Simulation summary

C3Cl6 (Cm); hybrid DFT (HSE06); calculated band gap: 5.1 eV
rhombohedral CsGeCl3 (R3m); DD-r2SCANH with spin-orbit coupling; calculated band gap: 3.5 eV
RbBrCl2 (P6222); hybrid DFT (HSE06); calculated band gap: 4.0 eV
Li3AlF6 (R3); TASK; calculated band gap: 12.4 eV
BaNiS2 (P4/nmm); hybrid DFT (HSE06); calculated band gap: 0.7 eV
Ba(BF4)2 (C2/m); hybrid DFT (HSE06); calculated band gap: 10.8 eV
LaThAl2 (Amm2), no spin; DFT (r2SCAN); calculated band gap: 0.0 eV
La(AsF6)F2 (C2/c); DFT (r2SCAN); calculated band gap: 6.1 eV
LuNi2B2C (I4/mmm); DFT (r2SCAN); calculated band gap: 0.0 eV [experimental value: band gap = 0 eV (a metal, no gap)]
CsRbI2 (R-3m); hybrid DFT (HSE06); calculated band gap: 4.9 eV
PbLuAuSe3 (C2/m); hybrid DFT (HSE06); calculated band gap: 1.8 eV
CaZnO2 (R-3m); hybrid DFT (HSE06); calculated band gap: 4.5 eV
BaBiF6 (C2); GW (G0W0@HSE06); calculated band gap: 4.1 eV
MgZr3Sb5 (P6_3/mcm); DFT (r2SCAN); calculated band gap: 0.0 eV
Ce2HfO6 (I4/mmm); hybrid DFT (HSE06); calculated band gap: 3.5 eV
AgTaXe2I6 (Fm-3m); hybrid DFT (HSE06); calculated band gap: 1.9 eV